Q: What does DFT-PBE give for zinc-blende indium phosphide in No. 216 (remark: without LO-TO splitting)?
A: The top optical phonon is 285 cm-1.
Experiment gives it a highest zone-centre phonon of 305 cm⁻¹ (zinc blende, single crystal, 300 K, Raman scattering).